| Compound | Space group | Case | experiment | Method | Remark | Result |
|---|---|---|---|---|---|---|
| Ca$_2$Hf$_3$Ti$_3$O$_{14}$ | C2/c, No. 15 | - | - | r²SCAN | - | enthalpy of formation -3.58 eV per atom |
| MoB$_2$S$_4$ | P6$_3$/mmc, No. 194 | - | - | MPB, on r²SCAN+rVV10 with the gap of HSE06 | - | minimum pitch between two waveguides at 1310 nm 955 nm |
| Na2In3Ge3 | P63cm | start: r²SCAN | - | G₀W₀@r²SCAN | - | G0W0 electron lifetime at 2 eV 12.5 fs; inelastic mean free path of electrons at 2 eV from one-shot GW 8.2 nm; quasihole lifetime at 2 eV from one-shot GW 2.6 fs; G0W0 hole inelastic mean free path at 2 eV 1.7 nm; inelastic mean free path of electrons at 5 eV from one-shot GW 1.6 nm |
| hP6-WB$_2$ | - | - | - | G₀W₀@r²SCAN | - | G0W0 electron lifetime at 2 eV 13.5 fs; inelastic mean free path of electrons at 2 eV from one-shot GW 10.9 nm; inelastic mean free path of electrons at 5 eV from one-shot GW 1.9 nm; quasihole lifetime at 2 eV from one-shot GW 11.8 fs; G0W0 hole inelastic mean free path at 2 eV 5.6 nm |
| V$_3$O$_7$F | Pmmn, No. 59 | - | - | HSE | - | computed band gap 4.17 eV |
| Ac$_5$Sn$_3$O | P6$_3$/mcm, No. 193 | - | - | r²SCAN+rVV10 | - | bulk modulus B$_0$ 57 GPa |
| Mg$_3$Al$_2$N$_4$ | C2/c, No. 15 | - | - | r²SCAN+rVV10 | - | enthalpy of formation -1.19 eV per atom |
| 2H-SiC | P63mc | - | electronic permittivity = 6.84 (2H, along c) | r²SCAN | - | high-frequency dielectric constant 6.59; lowest zone-centre optical mode frequency 271 cm^-1; maximum phonon frequency ω$_{max}$ at Γ (with NAC) 979 cm^-1; mean polar phonon frequency 791 cm^-1 |
| cubic perovskite KBiO$_3$ | - | - | - | r²SCAN | - | bulk modulus B$_0$ 107 GPa |
| GaO | P63/mmc | - | - | r²SCAN | - | high-frequency dielectric constant ε$_∞$ (r2SCAN) 4.83 |
| AlTaO4 | Pbcn | temperature: 300 | AlTaO4 (C2/m): thermal conductivity = 3.9 W/(m K) (polycrystal, 94.5% dense, 298 K, laser flash with DSC heat capacity) | HSE | - | HSE06 BTE lattice thermal conductivity κ$_L$ in the best-conducting direction at 300 K 13.75 W m-1 K-1; orientation-averaged phonon thermal conductivity at 300 K excluding phonon-isotope scattering (BTE with the HSE06 hybrid functional) 11.27 W m-1 K-1; relative weight of the four-phonon channel in the scattering of phonons that carry heat, from HSE06-based Boltzmann transport at 300 K 3.9 %; phonon MFP at 50% of cumulative κ$_L$ at 300 K from the HSE06 Boltzmann transport equation 48.4 nm; aa component of the lattice thermal conductivity tensor at 300 K (phonon Boltzmann equation, DFT-HSE06) 13.75 W m-1 K-1; bb component of the lattice thermal conductivity tensor at 300 K (BTE with HSE06 force constants) 7.52 W m-1 K-1 |
| IrBO3 | R-3c | - | - | DD-RSH-CAM with spin-orbit coupling | - | computed DD-RSH-CAM minimum direct gap minus fundamental gap 0.00 eV |
| Mn$_2$AlHfSiN$_5$ | P2$_1$, No. 4 | - | - | r²SCAN | - | shear modulus 72 GPa; modulus of elasticity 189 GPa |
| YSiBrF4 | P21/m | - | - | r²SCAN | - | density ρ 3.09 g/cm³; E$_{hull}$ (compound itself excluded from the hull) 135 meV atom⁻¹; cohesive energy per atom 5.16 eV per atom |
| orthorhombic SiAs$_2$ | - | - | - | HSE | - | computed minimum direct energy gap 1.63 eV |
| Li4Zn5In2SnN8 | P-42m | - | - | HSE | - | atomic volume 11.6 Å³/atom |
| LiAgSb (210) surface | F$\bar{4}$3m, No. 216 | - | - | r²SCAN | - | surface formation energy 0.56 J m-2 |
| AlIr$_5$V$_6$O$_{24}$ | Imm2, No. 44 | - | - | r²SCAN+U | - | shear modulus 55 GPa; modulus of elasticity 141 GPa |
| CaAlSi | Pnma, No. 62 | - | - | r²SCAN | - | ω$_p$,mid/ω$_p$,max (principal values) 0.71; fraction of incident solar radiation absorbed by a flat surface 47 %; T$_{vis}$ (daylight, 10 nm thick film) 27 %; −ε$_1$/ε$_2$ at 532 nm 0.00; power reflection coefficient at 532 nm 45 %; absolute reflectance anisotropy between polarizations at 532 nm 21 points |
| CoGe | Pnma | - | - | r²SCAN | - | site magnetic moment (max.) 1.03 Bohr magnetons; magnetic polarization J 0.00 T; energy by which FM order is favored over the best competing order -55 meV per magnetic atom |
| CuGe$_3$Si | P$\bar{3}$m1, No. 164 | gap: HSE06, wavelength: 365, period: 100, width: 30, height: 150 | - | r²SCAN, with independent particles | - | index of refraction of the film at 365 nm 3.73; imaginary part of the film's refractive index at 365 nm 2.16 |
| AgIn$_5$S$_8$ | R$\bar{3}$m, No. 166 | NSP calculation | Ag0.5In2.5S4 (alloy, spinel, Fd-3m): density = 4.92 g/cm³ (X-ray density) | r²SCAN | - | density ρ 4.83 g/cm³; cohesive energy per atom 3.43 eV per atom; DOS at the Fermi level 0.025 per eV per atom |
| Pb4Zr3TiO12 | P21 | - | - | HSE | - | atomic volume 14.2 Å³/atom |
| MgHf$_4$S$_8$ | F$\bar{4}$3m, No. 216 | - | - | r²SCAN+rVV10, from the optical spectrum | - | intraband plasma energy ħω_p 2.91 eV |
| Ba$_4$Au$_2$Sn$_{21}$ | Fmm2, No. 42 | - | - | r²SCAN | - | magnetic moment per atom 0.00 μB per atom |
| K$_2$CuV$_2$O$_7$ | P$\bar{4}$2$_1$m, No. 113 | - | - | r²SCAN+U | the magnetic order is undecided | magnetic moment per atom 0.08 μB per atom |
| Si(SeO$_3$)$_2$ | P2$_1$/c, No. 14 | - | - | r²SCAN | - | enthalpy of formation -1.42 eV per atom |
| Sc$_6$Au$_5$ (112) surface | Immm, No. 71 | - | - | r²SCAN | - | vacuum work function 3.33 eV |
| MgAgAs-type LuPtSb | - | - | - | r²SCAN+rVV10 | - | shear modulus 58 GPa; modulus of elasticity 150 GPa |
| SiP$_4$SeCl$_2$ (20$\bar{5}$) surface | P2$_1$/c, No. 14 | - | - | r²SCAN+rVV10 | may be polar | surface formation energy 0.25 J m-2 |
| pyrochlore Lu2Ti2O7 | Fd-3m | (210) surface | - | r²SCAN | - | surface formation energy 1.64 J m-2 |
| MgHgCd$_2$S$_4$ | I$\bar{4}$2m, No. 121 | - | - | HSE | - | computed band gap 2.18 eV |